Calculated properties

formula & symmetry & case & method & remark & result & observed \\
\hline
KNaSrCaBr6 & R3, #146 & - & CAM-B3LYP & - & calculated smallest direct gap 8.457 eV & - \\
Mg4CdBeS6 & P2/m, #10 & - & SCAN0 & - & calculated smallest direct gap 4.136 eV & - \\
36H-SiC & P3m1 & +3% uniaxial strain along [0001] & GFN1-xTB (tight binding) & - & calculated smallest direct gap 2.914 eV & unstrained SiC (cubic, F-43m): smallest direct gap = 6.0 eV (300 K) \\
GeBrF3 & Cmc21, #36 & at 3 GPa & HSE06+D3 & - & calculated smallest direct gap 5.165 eV & - \\
PbHgSeTe & P3m1 & on the lattice of CdHgSeTe & r²SCAN & - & calculated smallest direct gap 0.375 eV & - \\
KNaZnCdSbP & P3m1 & - & evGW@r2SCAN & - & calculated smallest direct gap 1.109 eV; median energy of the optical transitions 4.015 eV & - \\
silica & I41/amd, #141 & started as anatase & RS-DDH & - & calculated smallest direct gap 10.74 eV & SiO2 (P42/mnm): optical gap = 8.75 eV (single crystal, 290 K, optical absorption threshold) \\
AgC2N3 & Pnma & - & HSE06 & doubtful: it relaxed to a cell whose proportions differ from the given one's by over 8% & calculated smallest direct gap 5.278 eV & - \\
Cu2HgGeSe2Te2 & Amm2, #38 & - & HSE06 & - & calculated smallest direct gap 0.158 eV & - \\
C6H4N2O & P21/c, #14 & at 1 GPa & HSE06+D3 & - & calculated smallest direct gap 3.521 eV & - \\
Pb2HgS2Cl2 & C2/m, #12 & +1% biaxial strain in the (001) plane & PBEsol & doubtful: it relaxed to a cell whose proportions differ from the given one's by over 8% & calculated smallest direct gap 2.158 eV & - \\
carbon dioxide & Cc, #9 & - & LDA & - & calculated smallest direct gap 7.238 eV & - \\
Ba2Cu4Sn2SeS5Te2 & P1, #1 & - & PBEsol & - & calculated smallest direct gap 0.672 eV & - \\
C6H3Cl3 & C2/c, #15 & - & HSEsol & - & calculated smallest direct gap 4.795 eV; hole mass (harmonic mean over directions) 2.051 m_e & - \\
InAl2P2As & P3m1 & on the lattice of GaAl2P2As & PBEsol & - & calculated smallest direct gap 0.862 eV & - \\
Bi2TaSbO8 & P2/c & - & HSE06 & - & calculated smallest direct gap 3.985 eV & - \\